PET-OMat-S (machine-learned potential) run on B6Ba (space group Pm-3m), under biaxial strain of +3% in the (111) plane (remark: without LO-TO splitting) finished: highest zone-center phonon = 1015 cm⁻¹
PBE run on LaO3Y (space group P3m1), under biaxial strain of +1.2% in the (0001) plane (remark: without LO-TO splitting) finished: highest zone-center phonon = 480 cm⁻¹
PET-OMAD-S (machine-learned potential) run on C3GeTa4 (space group P-43m), +1.5% axial strain along [001] at fixed cross-section (remark: without LO-TO splitting) finished: highest zone-center phonon = 669 cm⁻¹
PBE run on ordered Sn0.25Si0.75 (space group P-4m2), +2.25% uniaxial strain parallel to [110] (remark: without LO-TO splitting) finished: highest zone-center phonon = 434 cm⁻¹
PBEsol run on Co2P (space group Fm-3m), (001)-plane biaxial strain: +2.25%, cell clamped out of plane (remark: without LO-TO splitting) finished: highest zone-center phonon = 384 cm⁻¹
PBEsol run on O5Ta2 (space group Cmmm), under biaxial strain of -1% in the (001) plane (remark: without LO-TO splitting) finished: highest zone-center phonon = 901 cm⁻¹
r²SCAN run on β-Si3N4 (space group P63/m), at 5 GPa (remark: without LO-TO splitting) finished: highest zone-center phonon = 1092 cm⁻¹; vs experimental value: Si3N4 (P63/m) at ambient pressure: highest zone-centre phonon 1047 cm⁻¹ (Raman)
PBEsol run on Ca2O6PbZr (space group Fm-3m), lattice fixed to that of Sr2PbZrO6 (remark: without LO-TO splitting) finished: highest zone-center phonon = 800 cm⁻¹
rev-vdW-DF2 run on PbSnI4 (space group R-3m) (remark: without LO-TO splitting) finished: highest zone-center phonon = 141 cm⁻¹
GFN1-xTB (tight binding) run on Al5As2P2Sb (space group Imm2) (remark: without LO-TO splitting) finished: highest zone-center phonon = 417 cm⁻¹
PET-MAD-S 1.6+D3(BJ) (machine-learned potential) run on BiS3Sb, two-dimensional structure (remark: without LO-TO splitting) finished: highest zone-center phonon = 274 cm⁻¹
RPBE+D3 run on CuAu-ordered Ga0.5Al0.5As (space group P-4m2), +2% uniaxial strain parallel to [001] (remark: without LO-TO splitting) finished: highest zone-center phonon = 367 cm⁻¹